Computed values

alpha-Zr [P63/mmc], (10-10) surface, 11.0 Å film
functional: RPBE
computed bandgap: 0.00 eV
experiment: bulk Zr (hexagonal, P63/mmc): band gap 0 eV (a metal, no gap)

ZnMgO2(11-20) slab [P3m1, trigonal], d_slab = 4.9 Å
functional: DFT (PBEsol)
E_vac − E_CBM: 3.46 eV

ZrGeSi2N4O2 [P1, triclinic]
functional: DFT-LDA
remark: doubtful
CBM effective mass: 0.96 m_e

SrBaK5Sb3 [I-4m2, tetragonal]
functional: PET-MAD-S 1.6 (machine-learned potential)
heat of formation: -0.80 eV atom⁻¹

ReMgSr2O6 [Fm-3m, cubic]
functional: DFT (PBEsol)
remark: doubtful
mean density of states in a window of roughly ±0.4 eV centred on EF: 0.370 states/eV per atom
spin polarization near the Fermi level: 3.99 %

Ti2SeS [Imm2, orthorhombic], neutral hydrogen interstitial (H_{i}), 32-site supercell
functional: DFT (PBE)
mean density of states in a window of roughly ±0.4 eV centred on EF: 0.369 states/eV per atom

SnHfSSe3 [P3m1, trigonal], substitutional bromine impurity at the selenium site (Br_{Se}) (site 2 of 3), Br doping level: 8.33%
functional: WC
remark: doubtful
net spin magnetisation per cell: 0.005 μB
highest spin magnetic moment among all atomic sites: 0.001 μB

GaBN2(11-20) slab [P3m1, trigonal], d_slab = 8.6 Å
functional: DFT (PBEsol)
ionization potential (IP): 5.21 eV

GeSb2Te4 [R-3m], (10-11) surface, 7.3 Å film
functional: DFT (PBEsol)
mean nearest-neighbour distance: 2.817 Å
slab thickness d between the centres of the outermost atoms: 8.073 Å
shortest interatomic contact: 2.711 Å

FeB-type MnB(001) slab, d_slab = 8.2 Å
functional: MACE-MPA-0 (machine-learned potential)
γ_surf: 3.00 J/m^2

NiPdSi [P31m, trigonal]
functional: DFT-LDA
lattice parameter along the a axis: 6.031 Å
lattice parameter c: 3.425 Å

Ti5TaAl2C4 [P3m1]
functional: SevenNet-0 (machine-learned potential)
bulk modulus K: 163 GPa

NbTi3B4 [Pm, monoclinic], neutral niobium on the titanium site (Nb_{Ti}) (site 2 of 3), -2.4% biaxial strain in the (010) plane of the ordered structure, 32-atom supercell
functional: DFT (PBE)
average outward relaxation of the first-neighbor shell around the defect: 0.017 Å
maximum host-atom displacement: 0.030 Å

SnCu2Ag(010) slab [P21/m, monoclinic], d_slab = 6.5 Å
functional: DFT (r2SCAN)
remark: doubtful: it includes the strain energy of another functional's geometry
γ_surf: 0.77 J/m^2

PbAgLi2, thin (110)-oriented layer, ~9 Å thick, outermost Pb replaced by Mg
functional: DFT (PBEsol)
workfunction: 3.69 eV

Na2H8AsPO10 [Pm, monoclinic]
functional: DFT (PBEsol)
computed bandgap: 4.29 eV

Mg6SeTe5 [P3m1, trigonal]
functional: MACE-MPA-0 (machine-learned potential)
polycrystalline shear modulus in the Voigt-Reuss-Hill approximation: 12.39 GPa
E_VRH: 33.37 GPa
elastic constant C11: 53.54 GPa
elastic constant C12: 29.69 GPa
elastic constant C13: 24.26 GPa
elastic constant C33: 62.45 GPa

Y2LiNaSe4(010) slab [C2/m, monoclinic], d_slab = 8.1 Å
functional: DFT (PBEsol)
γ_surf: 0.76 J/m^2

AlB2-type CrB2 [P6/mmm]
functional: DFT (PBEsol)
V/N: 7.4 Å3/atom
experiment: volume 7.82 Å³/atom (diffraction)

InSn [C2/m], (010) surface, 11.3 Å film
functional: DFT (PBE)
γ_surf: 0.33 J/m^2

L12 PtFe3
functional: r2SCAN+rVV10
mean density of states in a window of roughly ±0.4 eV centred on EF: 0.858 states/eV per atom
spin polarization near the Fermi level: -69.09 %
highest spin magnetic moment among all atomic sites: 2.967 μB
experiment: ordered moment 2.7 μB (for Fe)

NaLiSc4Au2O8 [P-1]
functional: DFT (PBE)
CBM effective mass: 0.86 m_e

Mg2ZnCl6 [C2/m]
functional: PET-OMat-S+D3(BJ) (machine-learned potential)
V/N: 21.8 Å3/atom

Ge2SbAuTe5 [P3m1, trigonal]
functional: DFT-LDA
mean density of states in a window of roughly ±0.2 eV centred on EF: 0.649 states/eV per atom